| crystal | space group | case | functional | remark | net magnetic moment μ [μ_B/atom] | measured |
|---|---|---|---|---|---|---|
| cubic RhVSb | F$\bar{4}$3m, No. 216 | P = 2.5 GPa | LDA (VWN) | - | 0.33 | - |
| MnAl | Pm-3m | - | r2SCAN meta-GGA | - | 1.60 | - |
| tetragonal AuCuBa$_{2}$O$_{4}$ | P4/mmm, No. 123 | biaxial ε$_{∥}$ = -1%, (100) plane | GGA-PBEsol | - | 0.05 | - |
| orthorhombic Co$_{4}$Ir$_{3}$Ni | C222, No. 21 | - | r²SCAN+rVV10 | - | 1.18 | - |
| triclinic TiMnF$_{6}$ | P$\bar{1}$, No. 2 | - | HISS | - | 0.00 | - |
| ThCr2Si2-type Ir$_{2}$GdSi$_{2}$ | - | under biaxial strain of +2% in the (001) plane, other dimensions fixed | rev-vdW-DF2+U+SOC | - | 0.00 | - |
| VTiTaO6 | P42nm | - | AM05 | - | 0.22 | - |
| AgCuF6 | R-3 | - | PBEsol+SOC | - | 0.00 | - |
| FeAu2Sb | I4/mmm | - | TM | not the ground state | 0.71 | - |
| cubic Ru$_{2}$VSi | Fm$\bar{3}$m, No. 225 | - | GGA-PBEsol | not the ground state | 0.21 | - |
| monoclinic MnCaS$_{2}$O$_{8}$ | C2/m, No. 12 | - | DFT-LDA | - | 0.42 | - |
| β-ErH2 | - | - | r2SCAN meta-GGA | - | 0.86 | - |
| hexagonal CrS | P6$_{3}$/mmc, No. 194 | - | GGA-PBEsol | not the ground state | 1.18 | - |
| monoclinic FeMn$_{2}$CrTa$_{2}$ | C2/m, No. 12 | - | EV93 | doubtful | 0.66 | - |
| cubic BiRu$_{2}$Mn | Fm$\bar{3}$m, No. 225 | - | HSE06 hybrid DFT | - | 1.08 | - |
| FeGa2O4 | P-3m1 | - | TASK | - | 0.60 | - |
| CeCuGe | P63/mmc | - | AM05 | - | 0.30 | saturation moment per atom 0.4 μB (powder, 4.2 K, magnetization to 35 T extrapolated to zero field) |
| orthorhombic PdIrO$_{4}$ | Cmmm, No. 65 | biaxial ε$_{∥}$ = +2.25%, (001) plane | LDA+SOC | - | 0.00 | - |
| monoclinic V$_{2}$Mg$_{2}$I$_{3}$Br$_{5}$ | Cm, No. 8 | - | HSE06+D3(BJ) | not the ground state | 0.50 | - |
| tetragonal AlNi$_{6}$Si | P4/mmm, No. 123 | - | MS-PBEl | - | 0.16 | - |
| paramontroseite VO2 | Pnma | -1% biaxial strain in the (001) plane | PBEsol+U | - | 0.33 | - |
| BaCoSiO6 | P312 | - | MN15-L | not the ground state | 0.33 | - |
| cubic Cu$_{2}$Rh | Fd$\bar{3}$m, No. 227 | - | HSE12s | - | 0.32 | - |
| monoclinic MoTeS$_{4}$ | P2/m, No. 10 | - | PBEsol+SOC | - | 0.00 | - |
| orthorhombic NiCoPd$_{2}$Ca$_{2}$P$_{4}$ | C222, No. 21 | - | HSE06 hybrid DFT | - | 0.17 | - |
| rhombohedral GaMnF$_{6}$ | R$\bar{3}$, No. 148 | - | r2SCAN meta-GGA | - | 0.50 | - |
| monoclinic Sr2RuCdO6 | C2/m | - | PBEsol+SOC | - | 0.20 | - |
| orthorhombic Ni$_{5}$Co | Cmmm, No. 65 | - | DFT-LDA | - | 0.78 | - |
| Ca2MnO3 | Immm | - | r2SCAN meta-GGA | - | 0.58 | - |
| CoPtCu10 | C2/m | at 6 GPa | r2SCAN meta-GGA | - | 0.15 | - |
| MnIrPtAl | F-43m | - | MS0 | - | 1.15 | - |
| Heusler Co2MnGa | Fm-3m | +4.5% uniaxial strain along [111] | r2SCAN meta-GGA | - | 1.14 | unstrained Co2MnGa (Fm-3m): saturation moment per atom 1.035 μB (5 K, magnetometry) |